formula & symmetry & case & lab value & theory & result \\
\hline
PtPdSi$_{4}$ & P4/mmm & at 15 GPa & - & DFT-HSE06 & calculated band gap 0.00 eV \\
cuprite (cuprous oxide) & - & - & volume 12.96 Å³/atom (diffraction) & DFT (LDA) & volume 12.2 Å³ per atom \\